According to PBEsol, LaZrCo2Si2 (space group P-3m1) (-2% biaxial strain in the (0001) plane) has a lowest zone-center optical phonon frequency (negative if imaginary) of 67.72 cm-1.

According to PBEsol, GeS<sub>2</sub> (space group P4<sub>1</sub>2<sub>1</sub>2) has a lowest zone-center optical phonon frequency (negative if imaginary) of 47.90 cm-1, a mean electronic dielectric constant ε<sub>∞</sub> of 6.702, a zero-frequency electronic refractive index (directional average) of 2.589 and a linear birefringence (e-ray index minus o-ray index) of -0.069. In the lab, GeS2 (amorphous) shows a refractive index of 2.2 (at 589 nm).

At the SevenNet-0 (machine-learned potential) level, Zr<sub>4</sub>CdSiC<sub>2</sub> (space group P-6m2) shows a C<sub>44</sub> of 48.33 GPa, a Poisson's ratio (Voigt–Reuss–Hill average) of 0.342, a longitudinal wave velocity of the polycrystalline aggregate of 5.513 km s⁻¹, an aggregate shear-wave velocity V<sub>S</sub> of 2.700 km s⁻¹ and a θ<sub>D</sub> from the mean sound velocity of 348.2 K.

At the PBEsol+SOC level, PdMn<sub>7</sub> (space group Fm-3m) (biaxial ε<sub>∥</sub> = -1%, (001) plane) shows a highest spin magnetic moment among all atomic sites of 0.405 μ_B and a maximum absolute site-resolved orbital moment m<sub>orb</sub> of 0.006 μ_B.

At the r2SCAN level, PtNi<sub>3</sub>O<sub>6</sub> (space group R3) shows a cell volume per atom of 9.7 Å^3/atom.

At the PET-OMat-S (machine-learned potential) level, Sc<sub>2</sub>YGaN<sub>4</sub> (space group R3m) shows a cell volume per atom of 11.9 Å^3/atom.

At the MACE-MPA-0 (machine-learned potential) level, LiIrTe<sub>2</sub> (space group R-3m) shows a C<sub>44</sub> of 6.80 GPa, a Poisson's ratio (Voigt–Reuss–Hill average) of 0.345, a longitudinal wave velocity of the polycrystalline aggregate of 2.857 km s⁻¹, an aggregate shear-wave velocity V<sub>S</sub> of 1.389 km s⁻¹ and a θ<sub>D</sub> from the mean sound velocity of 161.7 K.

At the MS-PBEl level, Hf2GeN (space group P63/mmc) shows a cell volume per atom of 15.1 Å^3/atom.

According to PBEsol, TiZnBi (space group I4/mmm) has a lowest zone-center optical phonon frequency (negative if imaginary) of 66.44 cm-1.

According to PBEsol, NaBeBi (space group P6<sub>3</sub>/mmc) has a cell volume per atom of 24.2 Å^3/atom.

According to rev-vdW-DF2, 2H-WSe2 (space group P63/mmc) (remark: without LO-TO splitting) has a highest phonon wavenumber at q = 0 (without LO–TO splitting) of 300 cm-1. Measurements on WSe2 (P63/mmc) find a highest zone-centre phonon of 310 cm⁻¹ (resonant Raman scattering).

At the HSE06 level, Cd<sub>6</sub>Zn<sub>2</sub>SSe<sub>7</sub> (space group P3m1) (+4.5% (0001) biaxial strain, out-of-plane dimension fixed) shows a calculated E<sub>gap</sub> of 1.46 eV.

According to r2SCAN, SrCa<sub>4</sub>O<sub>5</sub> (space group C2/m) (biaxial ε<sub>∥</sub> = -1.6%, (001) plane) has an a of 11.24 angstrom, a unit-cell parameter b of 3.385 angstrom, a cell length c of 8.489 angstrom, a density ρ of 3.852 g cm⁻³, a mean NN distance of 2.367 angstrom and a min. Ca–1NN distance of 2.337 angstrom.

At the PET-OMAD-S (machine-learned potential) level, ScHf<sub>2</sub>B<sub>6</sub> (space group P6/mmm) shows a Voigt–Reuss–Hill shear modulus of 203.9 GPa, a modulus of elasticity (Hill average) of 463.1 GPa, a C<sub>11</sub> of 523.4 GPa, a C<sub>12</sub> of 45.15 GPa, a C<sub>13</sub> of 103.9 GPa and a C<sub>33</sub> of 363.5 GPa.

At the vdW-DF level, Sr<sub>2</sub>AuAs (space group Fm-3m) (remark: without LO-TO splitting) shows a highest phonon wavenumber at q = 0 (without LO–TO splitting) of 124 cm-1.

At the optPBE-vdW level, Zn<sub>4</sub>InHg<sub>3</sub>Al<sub>4</sub> (space group I4mm) shows a ZnInAl–ZnHgAl mixing energy (P4/nmm endmembers as reference) of 1.454 meV atom⁻¹.

According to HSE06, Al<sub>2</sub>GeS (space group I-42d) (remark: doubtful: it includes the strain energy of another functional's geometry) has a ΔH<sub>f</sub> of -0.48 eV per atom.

At the HSE06 level, In<sub>5</sub>PBi<sub>2</sub>Sb<sub>2</sub> (space group C2/m) shows a calculated E<sub>gap</sub> of 0.00 eV.

At the vdW-DF-cx level, NaSe (space group C2/m) shows a calculated E<sub>gap</sub> of 0.60 eV.

According to r2SCAN, CsAg<sub>2</sub>ScP<sub>2</sub>O<sub>8</sub> (space group P-3m1) (remark: without LO-TO splitting) has a highest phonon wavenumber at q = 0 (without LO–TO splitting) of 1143 cm-1.

According to PBEsol, Cu2ZnSiSSe3 (space group Cm) (+1.6% biaxial strain in the (001) plane, other dimensions held) has an E(ε) − E(0) of 5.150 meV atom⁻¹ and a mean in-plane stress (negative in compression) of 2.502 GPa.

At the HSE06+D3(BJ) level, SnPt<sub>2</sub>S<sub>4</sub>Se<sub>2</sub> (space group P3m1) (uniaxial strain ∥ [1-100]: +3%) shows a cell volume per atom of 19.5 Å^3/atom.

According to r2SCAN, Mn<sub>3</sub>CuN (space group P-4m2) has an electronic density of states near the Fermi level (within about 0.4 eV) of 0.516 states/eV per atom, a maximum zone-centre phonon frequency ω<sub>max</sub> of the modelled cell of 672.3 cm-1 and a highest spin magnetic moment among all atomic sites of 3.362 μ_B. Experiment gives Mn3CuN (tetragonal, P4/mmm) an ordered moment of 1.12 μB (for Mn, Mn III site, approximate).

According to r2SCAN, Nb4AsP3 (space group Pmm2) has an electronic density of states near the Fermi level (within about 0.2 eV) of 0.120 states/eV per atom.

According to WC, L12-ordered PtFe<sub>3</sub> has an electronic density of states near the Fermi level (within about 0.4 eV) of 1.183 states/eV per atom, a spin polarisation of the electronic states near the Fermi level of -45.50 % and a highest spin magnetic moment among all atomic sites of 2.676 μ_B. Experimentally, it has an ordered moment of 2.7 μB (ordered fcc, for Fe).

According to r2SCAN, In<sub>4</sub>AuSb<sub>5</sub> (space group I-4) (same cell size and shape as In<sub>4</sub>GaSb<sub>5</sub>) has a calculated E<sub>gap</sub> of 0.00 eV.

At the LMBJ level, CaCd<sub>2</sub>Ga<sub>2</sub>N<sub>4</sub> (space group Cm) shows a hole effective mass m<sub>h</sub>* harmonically averaged over directions of 0.676 m0.

According to HSE06, BaCa<sub>3</sub>Si<sub>8</sub> (space group R32) has a ΔH<sub>f</sub> of -0.33 eV per atom.

At the HSE06 level, BP (space group P-6m2) shows a calculated E<sub>gap</sub> of 0.00 eV. Experimentally, BP (phase not stated) has a band gap of 2.1 eV (approximate value).

At the PBEsol level, Li<sub>4</sub>GaBr<sub>5</sub> (space group I4/m) shows a hole effective mass m<sub>h</sub>* harmonically averaged over directions of 0.433 m0, a Voigt–Reuss–Hill shear modulus of 14.33 GPa, a modulus of elasticity (Hill average) of 36.49 GPa, a Poisson's ratio (Voigt–Reuss–Hill average) of 0.273 and a longitudinal wave velocity of the polycrystalline aggregate of 3.505 km s⁻¹.

At the LDA level, MnCoZn<sub>4</sub> (space group P4/mmm) (uniaxial strain ∥ [100]: -2%) shows an electronic density of states near the Fermi level (within about 0.2 eV) of 0.607 states/eV per atom, a spin polarisation of the electronic states near the Fermi level of -29.94 % and a highest spin magnetic moment among all atomic sites of 2.544 μ_B.

According to r2SCAN, MgCO<sub>3</sub> (space group P321) (uniaxial strain ∥ [0001]: -1%) has a calculated direct gap E<sub>g</sub>,dir of 5.904 eV.